Q: What does r2SCAN meta-GGA give for LiLaSe2 [R-3m]?
A: The mean atomic volume is 26.1 Å³/atom.

Q: What does r2SCAN meta-GGA give for Sr3AlAs3 [Cmce]?
A: The mean atomic volume is 28.8 Å³/atom.
When it is measured, the volume is 28.48 Å³/atom (200 K, diffraction).

Q: What does r2SCAN+rVV10 give for Ce$_{7}$O$_{12}$ [R$\bar{3}$]?
A: The mean atomic volume is 15.4 Å³/atom.
As measured, it has a volume of 15.64 Å³/atom (diffraction).

Q: What does r2SCAN+rVV10 give for α-SrGeO$_{3}$?
A: The mean atomic volume is 15.8 Å³/atom.
In experiments on SrGeO3 (C2/c), the volume is 15.91 Å³/atom (293 K, diffraction).

Q: What does r2SCAN+rVV10 give for Cd3BeSe4 [P-43m]?
A: The mean atomic volume is 25.1 Å³/atom.

Q: What does r2SCAN+U give for SnTiO$_{4}$ [P$\bar{4}$2$_{1}$m]?
A: The mean atomic volume is 11.3 Å³/atom.

Task: estimate the r2SCAN meta-GGA result for Sc$_{3}$LiS$_{4}$ [Cmmm].
Answer: mean atomic volume 17.6 Å³/atom

Q: What does r2SCAN meta-GGA give for HfTi2N4 [Cmcm]?
A: The mean atomic volume is 10.3 Å³/atom.

Q: What does r2SCAN meta-GGA give for InNb$_{4}$Ti [C2/m]?
A: The mean atomic volume is 18.4 Å³/atom.

Q: What does r2SCAN meta-GGA give for GaNaGe$_{2}$O$_{6}$ pyroxene?
A: The mean atomic volume is 11.4 Å³/atom.
Measurements on GaNaGe2O6 (C2/c) find a volume of 11.46 Å³/atom (293 K, diffraction).

Task: estimate the r2SCAN meta-GGA result for Au$_{4}$Pd$_{2}$Pr [I4/mmm].
Answer: mean atomic volume 19.0 Å³/atom

Q: What does r2SCAN meta-GGA give for Zn$_{3}$LiNaO$_{4}$ [Cm]?
A: The mean atomic volume is 11.4 Å³/atom.